Task: estimate the r²SCAN result for Li4Mg5Ta2O12 in C2.
Answer: theoretical band gap E_g 4.30 eV

Q: What does HSE give for 2H-tungsten sulfide selenide?
A: The theoretical band gap E_g is 1.46 eV.
Measurements on WSeS (P3m1) find an optical gap of 1.89 eV (film, 1 layer, 4 K, reflectance contrast and photoluminescence).

Q: What does r²SCAN+rVV10 give for Mo12O47SeTiZr5 in Cm, monoclinic?
A: The theoretical band gap E_g is 1.88 eV.

Q: What does HSE give for ditantalum pentoxide in C2/m, monoclinic?
A: The theoretical band gap E_g is 3.83 eV.
Measurements on Ta2O5 (phase not stated) find a band gap of 4.2 eV (300 K).

Q: What does HSE give for VF5 in R3c?
A: The theoretical band gap E_g is 4.85 eV.

Q: What does r²SCAN give for InGaP2 in P-42c?
A: The theoretical band gap E_g is 1.45 eV.
Experiment gives InGaP2 (phase not stated) a band gap of 1.83 eV (p-type layer in tandem cell).

Q: What does r²SCAN give for Al2CoZr6 in P-62m, hexagonal?
A: The theoretical band gap E_g is 0.00 eV.

Task: estimate the HSE result for K4Pd3S2 in P-3m1, trigonal.
Answer: theoretical band gap E_g 0.32 eV

Task: estimate the GW (G0W0@r²SCAN) result for neodymium orthotantalate in I4_1/a, tetragonal (remark: 4f levels left out).
Answer: theoretical band gap E_g 6.96 eV

Task: estimate the HSE result for ordered InGa0.5Al0.5O3 in Cm, monoclinic.
Answer: theoretical band gap E_g 3.86 eV

Task: estimate the HSE result for Ba8Zr3Sb4O24 in Pm-3m.
Answer: theoretical band gap E_g 4.69 eV

Task: estimate the G0W0 with spin-orbit coupling result for aluminum orthoarsenate in P3_121, trigonal.
Answer: theoretical band gap E_g 8.00 eV

Task: estimate the HSE result for orthorhombic Cu4S4Sn.
Answer: theoretical band gap E_g 0.58 eV
Experimentally, Cu4S4Sn (Pnma) has a band gap of 0.92 eV.

Q: What does r²SCAN+rVV10 give for Cs2MgS4Sn in C2, monoclinic?
A: The theoretical band gap E_g is 3.03 eV.

Task: estimate the HSE result for MoP4Si2 in R3m, rhombohedral.
Answer: theoretical band gap E_g 0.95 eV

Q: What does HSE give for BaBeO2 in Cmce?
A: The theoretical band gap E_g is 5.53 eV.

Q: What does HSE give for AsCoSb in P2_1/c, monoclinic?
A: The theoretical band gap E_g is 0.11 eV.

Q: What does HSE give for Cs3K(SO4)Te in R3m?
A: The theoretical band gap E_g is 2.98 eV.

Q: What does r²SCANh give for AsCa2O24S6Sn in R3, rhombohedral?
A: The theoretical band gap E_g is 2.63 eV.

Task: estimate the G0W0 with spin-orbit coupling result for CaLa2Te4 in R-3m, rhombohedral.
Answer: theoretical band gap E_g 2.28 eV

Task: estimate the r²SCAN result for CsGe4Pt4 in I4/m, tetragonal.
Answer: theoretical band gap E_g 0.00 eV

Q: What does HSE give for Mg3Sb2As2O6F6 in Fmm2?
A: The theoretical band gap E_g is 4.79 eV.

Q: What does r²SCAN+rVV10 give for La2InH2 in I4/mmm?
A: The theoretical band gap E_g is 0.00 eV.

Q: What does HSE give for BrC9ClMg10N18 in P-3m1, trigonal?
A: The theoretical band gap E_g is 3.33 eV.